GGA-PBEsol gives ZrSiC$_2$ (space group P6$_3$mc) (remark: doubtful: two programs disagree under PBEsol) a calculated band gap of 0.64 eV.
HSE06 predicts that Al$_3$NSb$_2$ (space group I$\bar{4}$m2) has a calculated band gap of 0.00 eV.
EAM (force field) gives L12 Ni$_3$Fe (space group Pm$\bar{3}$m) a volume of 11.1 Å³ per atom. Measurements on Ni3Fe (Pm-3m) find a volume of 11.14 Å³/atom (diffraction).
r2SCAN0 gives Au3NbTe4 (space group P-43m) (-3% biaxial strain in the (110) plane, other dimensions held) a calculated smallest direct gap of 2.488 eV.
GGA-PBEsol predicts that Sr$_4$Au$_4$BiSb$_3$ (space group P$\bar{4}$3m) has a bulk modulus of 56 GPa.
HSE06 predicts that MgPt$_2$Ga (space group P4/mmm) has a volume of 14.9 Å³ per atom.
HSE06 gives ordered Cs$_{0.5}$Rb$_{1.5}$Te$_{0.5}$Se$_{0.5}$ (space group I2$_1$2$_1$2$_1$) a density of 3.318 g/cm³, a mean distance to the nearest neighbour of 3.592 Å, a lattice constant a of 8.432 Å, a lattice constant b of 8.431 Å, a lattice constant c of 16.78 Å and a mean distance from Te to its 8 nearest neighbours of 3.710 Å.
GFN1-xTB (tight binding) predicts that In$_2$AlP$_2$As (space group I$\bar{4}$m2) has a volume of 24.8 Å³ per atom.
PET-OMat-S (machine-learned potential) predicts that Cd3Hg2Zn2S7 (space group R3m) has a bulk modulus of 54 GPa.
LDA gives cobalt monosilicide (space group Pnma) (biaxial ε$_∥$ = +2.4%, (001) plane) a calculated band gap of 0.00 eV.
evGW0@r2SCAN predicts that ordered Mg$_{0.25}$Zn$_{0.75}$S$_{0.5}$Te$_{0.5}$ (space group C2) has a calculated band gap of 3.07 eV.
HSE06 predicts that Zr$_2$Te (space group P6$_3$/mmc) (cell parameters taken from Zr$_2$Se) has a lowest optical phonon at the zone centre (negative if imaginary) of 81.38 cm⁻¹.
GGA-PBEsol predicts that LaAuZnSb$_2$ (space group P3m1) (remark: without LO-TO splitting) has a top optical phonon of 180 cm⁻¹.
r²SCAN gives In$_3$BAs$_3$Sb (space group Pm) a mean distance from the B site to its 4 nearest neighbours of 2.316 Å.
DD-RSH-CAM gives ordered Ga$_{0.5}$Al$_{0.5}$As (space group P3m1) (biaxial ε$_∥$ = +1.5%, (0001) plane) a calculated band gap of 1.37 eV.
HSE06 gives BeHg$_3$S$_2$Se$_2$ (space group Fmm2) (biaxial ε$_∥$ = -2%, (001) plane) a lowest optical phonon at the zone centre (negative if imaginary) of 26.59 cm⁻¹.